First-principles data

Within SevenNet-l3i5+D3(BJ) (machine-learned potential), Ba2OI2 [Ibam, No. 72] is found to have a shear modulus (VRH average) of 7.46 GPa, a Hill-averaged Young's modulus of 20.33 GPa and a ν (Hill average) of 0.363.
Within HSE06, TaNbO5 [Cm] is found to have a theoretical Eg of 3.4 eV.
Within PBEsol, F substituting for O (site 1 of 2) in NaLiNb2O6 [R3] (1 in 24) is found to have a total spin moment ms of the cell of 1 μB and a max. atomic spin moment ms of 0.145 μB.
Au2Pb [I41/amd] was studied in SevenNet-l3i5 (machine-learned potential) (remark: doubtful), where its atomic volume equals 22 Å3/atom. Measurements on Au2Pb (Fd-3m) find a volume of 20.75 Å³/atom (diffraction).
A P_S center in 3R-Nb2CS2 (1-in-14 replacement) was studied in r2SCAN+D3(BJ), where its substitutional energy equals 1.8 eV.
A Zn_Mg^{×} center in ordered Mg0.25Zn0.75O [R3m, No. 160] (32 atoms/cell) was studied in PBE, where its average outward relaxation of the first-neighbor shell around the defect equals 0.022 Å and its largest displacement of a host atom equals 0.023 Å.
Al3As2Sb [P3m1, No. 156] was studied in PBE, where its theoretical largest energy gap near the Fermi level equals 0.412 eV and its theoretical energy gap between occupied and unoccupied states equals 0.412 eV.
A slab cut parallel to the (10-10) plane of aluminium arsenide (roughly 14 angstroms thick) was studied in PBEsol, where its E_vac − E_CBM equals 4.0 eV.
Within PBEsol, the (11-20) surface of MgZnO2 [R3m] (6.5 Å film) is found to have an E_vac − E_CBM of 3.6 eV.
Within PBE, the (010) surface of BaSr [Cmmm] (10.1 Å film) (remark: doubtful: it includes the strain energy of another functional's geometry) is found to have a specific surface energy of 0.3 J/m2.
Within PBE, Si2CGe(11-20) surface [P3m1, No. 156] (5.1 Å thin film) (remark: doubtful: it includes the strain energy of another functional's geometry) is found to have a specific surface energy of 0.5 J/m2.
A V_Fe^{×} center in iron mononitride [I-4m2, No. 119] (biaxially strained by +2.4% in the (001) plane, cell of 32 atoms) was studied in PBEsol, where its average outward relaxation of the first-neighbor shell around the defect equals 0.280 Å and its largest displacement of a host atom equals 0.280 Å.
Within PBE, a V_O^{×} center in zinc monoxide (36 atoms/cell) is found to have an average outward relaxation of the first-neighbor shell around the defect of -0.185 Å and a largest displacement of a host atom of 0.221 Å.
ScNi6C2Te2 [Pm, No. 6] was studied in LDA, where its near-Fermi-level density of states (DOS, window half-width ≈ 0.4 eV) equals 0.576 states/eV per atom.
Within PBEsol, the (10-10) surface of wurtzite GaN [P63mc] (11.0 Å film) is found to have an E_vac − E_CBM of 4.1 eV. Experiment gives the (10-10) surface of GaN (P63mc) an electron affinity of 4.06 eV ((10-10) face, scanning tunnelling spectroscopy in vacuum).
Within HSE06@PBE, the (100) surface of matlockite (PbFCl) [P4/nmm] (6.1 Å film) is found to have a theoretical direct gap Eg,dir of 4.522 eV. In the lab, bulk PbFCl (P4/nmm) shows an optical gap of 4.59 eV (single crystal, transmission edge).
Within PET-OMat-S (machine-learned potential), MnCoSi(010) surface [Pnma, No. 62] (7.1 Å thin film) is found to have a specific surface energy of 2.4 J/m2.
Within SCAN, a V_Ge^{×} center in A15 triniobium germanide (Nb-rich case, periodic cell with 32 atoms) (remark: doubtful: it includes the strain energy of another functional's geometry) is found to have a formation energy E_f of 3.1 eV.
The (110) surface of TiVSi4 [F222] (4.1 Å film) was studied in PBE, where its nearest-neighbor distance averaged over all atoms equals 2.497 Å, its z_max − z_min of the slab's atomic positions equals 2.348 Å and its min. internuclear distance equals 2.445 Å.
Hf2N2ClBr [R3m, No. 160] was studied in PET-OMat-S+D3(BJ) (machine-learned potential), where its lowest zone-center optical phonon frequency (negative if imaginary) equals 87.00 1/cm.
A neutral S interstitial in TlBiS2 [R-3m] (under +1.5% of biaxial strain in the (0001) plane, 28-atom cell, from the pure elements) was studied in PET-OMat-S (machine-learned potential), where its formation energy E_f equals 1.0 eV.
An In_Sr center in cubic strontium difluoride (1-in-8 replacement) was studied in r2SCAN, where its theoretical largest energy gap near the Fermi level equals 4.068 eV and its theoretical energy gap between occupied and unoccupied states equals 0.532 eV.
ordered Ta0.5Nb0.5N [P-6m2, No. 187] was studied in LDA, where its near-Fermi-level density of states (DOS, window half-width ≈ 0.2 eV) equals 0.199 states/eV per atom and its mean Fermi velocity ⟨vF⟩ equals 4.308 10⁵ m/s.
A N_O center in calcite-type indium(III) borate (1-in-24 replacement) was studied in PBEsol, where its total spin moment ms of the cell equals 1 μB and its max. atomic spin moment ms equals 0.410 μB.